orthorhombic TiPtGe (space group #62), on the lattice of TiNiGe / SOGGA / calculated band gap E_g 0.00 eV
orthorhombic Mg2CdSe3 (space group #36) / RS-DDH / calculated band gap E_g 3.36 eV
rhombohedral CsClF6 (space group #148), -1.6% biaxial strain in the (0001) plane / LDA / calculated band gap E_g 3.43 eV
tetragonal Cd2SeS (space group #115), 4 + 4 superlattice / PBE0 / calculated band gap E_g 2.30 eV
NaAg3Sr2S4 (space group Cm) / HISS+SOC / calculated band gap E_g 2.67 eV
monoclinic FrTlIBr (space group #10) / HSE / calculated band gap E_g 3.75 eV
quaternary Heusler CrFeCoGa (space group #216) / MGGAC / calculated band gap E_g 0.00 eV
tetragonal Mo2IrRh (space group #123) / BEEF-vdW / calculated band gap E_g 0.00 eV
trigonal ZnCdSe2 (space group #156), 1 + 1 superlattice / DD-RSH-CAM / calculated band gap E_g 2.23 eV [lab value: ZnCdSe2 (alloy, F-43m): band gap = 2.1 eV (experimental value quoted from Adachi's 2009 compilation)]
orthorhombic InAl3P3As (space group #25) / HISS / calculated band gap E_g 2.34 eV
Cd4SSe2Te (space group R3m), -2% biaxial strain in the (10-10) plane / HSE / calculated band gap E_g 0.79 eV
monoclinic SrAl4S7 (space group #15), +1% uniaxial strain along [010] / DD-RSH-CAM / calculated band gap E_g 4.74 eV
CdIn2Se4 (space group P-42m) / GGA-PBEsol / calculated band gap E_g 0.87 eV [lab value: band gap = 1.55 eV (photocurrent spectral response in a photoelectrochemical cell)]
trigonal VTe2 (space group #164), +1.2% shear strain between [1-100] and [0001] / HSE06+D3(BJ) / calculated band gap E_g 0.00 eV
orthorhombic Cd4MnSe2Te3 (space group #44) / HISS (remark: not the ground state) / calculated band gap E_g 1.64 eV
cubic PdNiInSn (space group #216) / mBEEF / calculated band gap E_g 0.00 eV
tetragonal Sr4AsBiO (space group #107) / HISS / calculated band gap E_g 1.93 eV
hexagonal La2AgCuSi2 (space group #187) / HSE / calculated band gap E_g 0.00 eV
trirutile-type MgTa2O6, +3% biaxial strain in the (001) plane / RS-DDH / calculated band gap E_g 4.79 eV [lab value: MgTa2O6 (P42/mnm): optical gap = 4.28 eV (at an unstated temperature, from the absorption edge in transmission, on a single crystal)]
NaSnN (space group P63mc) / B3PW91 / calculated band gap E_g 2.31 eV
orthorhombic Cu2CdTiS2Se2 (space group #42) / r2SCANh / calculated band gap E_g 1.41 eV
trigonal ZrPt2S2Te4 (space group #156), at 1 GPa / rVV10 / calculated band gap E_g 0.00 eV
FrPtF6 (space group R-3m), +1% biaxial strain in the (0001) plane / HSE03 / calculated band gap E_g 0.00 eV
monoclinic Bi2Se3 (space group #11), -4.5% biaxial strain in the (100) plane, other dimensions held / BLYP / calculated band gap E_g 1.07 eV [lab value: unstrained Bi2Se3 (tetradymite, R-3m): band gap = 0.27 eV (298 K)]